Simulation summary

| Compound | Symmetry | Functional | Remark | Bulk modulus [GPa] | experimental value |
|---|---|---|---|---|---|
| 2H-MoSe2 | P63/mmc | MS2, Reuss's bound, as under hydrostatic pressure | - | 11 | bulk modulus = 45.7 GPa |
| CaTiSiO5 | C2/c, #15 | r2SCAN0, Reuss's bound, as under hydrostatic pressure | - | 140 | bulk modulus = 131.4 GPa (titanite A2/a, isothermal, high-pressure A2/a phase, fit to data above 3.6 GPa, K' fixed at 4, high-pressure X-ray diffraction) |
| hcp Os | - | PBEsol, Reuss's bound at 300 K, on the crystal relaxed again in that | - | 423 | bulk modulus = 412 GPa |
| szomolnokite (FeSO4·H2O) | - | r2SCAN+D4, Reuss's bound, as under hydrostatic pressure | - | 51 | bulk modulus = 45 GPa (high-pressure diffraction) |
| Mg48Si34O85(OH)62 | Pm, #6 | PBE+D3 | it relaxed far from the starting structure | 66 | - |
| EuIrGe3 | I4mm | PBEsol, Reuss's bound at 300 K, on the crystal relaxed again in that | - | 101 | bulk modulus = 101.4 GPa (powder, synchrotron XRD in neon) |
| rutile FeF2 | - | r2SCAN | - | 112 | bulk modulus = 101 GPa (rutile, ultrasonic) |
| spodumene (LiAlSi2O6) | - | B3LYP | - | 135 | bulk modulus = 138.3 GPa (low-pressure clinopyroxene C2/c, single crystal, single-crystal X-ray diffraction compression) |
| InNbO4 | P2/c, #13 | AM05 | - | 171 | bulk modulus = 179 GPa (wolframite) |
| zinc-blende InAs | F-43m | HSE06+D3 | - | 65 | bulk modulus = 57.9 GPa (from measured elastic constants) |
| B1 KBr | - | rVV10 | - | 18 | bulk modulus = 15.39 GPa (NaCl structure, 298 K, from single-crystal elastic constants) |
| AlB2-type TiB2 | P6/mmm | revPBE | - | 245 | bulk modulus = 244 GPa |
| L12 NbRh3 | - | BEEF-vdW | - | 238 | - |
| corundum-type Ti2O3 | R-3c | PBE+D3 | - | 224 | bulk modulus = 208 GPa |
| zinc-blende AlSb | - | r2SCAN+D3 | - | 58 | bulk modulus = 58.2 GPa (zincblende) |
| zinc-blende HgSe | F-43m | rev-vdW-DF2 | - | 46 | bulk modulus = 50 GPa |